First-principles data

Crystal; Symmetry; System; experimental value; Functional; Remark; Result
Au₂SiPSb; Amm2; -; -; PBE; doubtful: it includes the strain energy of another functional's geometry; E_f 0.25 eV per atom
2H-tungsten diselenide; -; +1% biaxial strain in the (0001) plane; -; PBE+D3(BJ); -; strain along the (0001) plane normal -0.377 %
CdZnS2; P3m1; -; -; PBE0@PBE; -; calculated bandgap energy 3.01 eV
Y₂TaNbO₈; P-4m2; -1.5% biaxial strain in the (100) plane; -; PET-MAD-S 1.6 (machine-learned potential); -; "strain energy 6.734 meV atom⁻¹; direction-averaged in-plane stress σ_ip (positive for tension) -5.008 GPa"
In₂GaBi₃; C222; -0.8% biaxial strain in the (100) plane; -; PBEsol; -; volume per atom 27.8 Å³/atom
CoPt₂NiSi₄; Pm; -; -; MACE-MPA-0 (machine-learned potential); without LO-TO splitting; maximum zone-center phonon frequency (no LO-TO splitting) 391 cm-1
SiSn; P63/mmc; -; -; PBEsol; doubtful; avg. Fermi velocity v_F 10.19 10⁵ m/s
MnFeCo₂Ni₄; Pmm2; +4.5% shear strain between [010] and [001]; -; vdW-DF-cx; -; "average DOS within approximately ±0.2 eV of the Fermi level 1.023 states/eV per atom; degree of spin polarisation around E_F -6.66 %; maximum site-projected spin moment 2.970 μB"
Zn₄SSeTe₂; Pm; -; -; SevenNet-0 (machine-learned potential); without LO-TO splitting; maximum zone-center phonon frequency (no LO-TO splitting) 235 cm-1
zincblende molybdenum mononitride; -; -; MoN (P63mc): volume 10.01 Å³/atom (diffraction); PBEsol; -; volume per atom 12.2 Å³/atom
SnGeSb4Te8; -; sheet, +1% uniaxial strain along a shortest lattice vector; -; HSE03; -; calculated bandgap energy 0.69 eV
GaAl₅P₃As₃; P3m1; -; -; PET-OMat-S (machine-learned potential); -; E_f -0.52 eV per atom
In₂GaYN₄; Pm; +2% uniaxial strain along [001]; -; PBEsol; -; volume per atom 14.9 Å³/atom
rock-salt LaP; Fm-3m; -; volume 27.34 Å³/atom (diffraction); PBEsol; -; volume per atom 26.7 Å³/atom
BiSb3Se4Te2; R3m; -; -; PBE+D3(BJ); -; "theoretical density 6.704 g cm⁻³; average nearest-neighbor distance 2.928 Å; length of lattice vector a 4.138 Å; cell length c 57.40 Å; mean distance between the bismuth site and the 6 closest atoms 2.958 Å"
GeSi₃; P3; -; -; PBE; -; hole eff. mass (directional harmonic avg.) 0.211 m_0